Experiment gives Ge (Ia-3) at ambient pressure a = 6.932 Å. Experiment gives Ge (δ, cubic, Ia-3) a density of 5846 kg/m³, or 5.846 g/cm³ (metastable, decompressed from high pressure). germanium-IV (pressurized to 4 GPa) was studied in PBEsol, where its length of lattice vector a equals 6.826 Å, its volumetric mass density equals 6.068 g cm⁻³, its mean nearest-neighbour (NN) spacing equals 2.442 Å, its smallest first-neighbour distance of germanium equals 2.442 Å, its largest Ge–ligand distance in the first coordination shell equals 2.449 Å and its volume strain ε$_{V}$ equals -5.252 %.
cubic perovskite cesium thallium trichloride [Fm$\bar{3}$m, No. 225] was studied in SevenNet-l3i5 (machine-learned potential), where its volume equals 36.6 Å³/atom.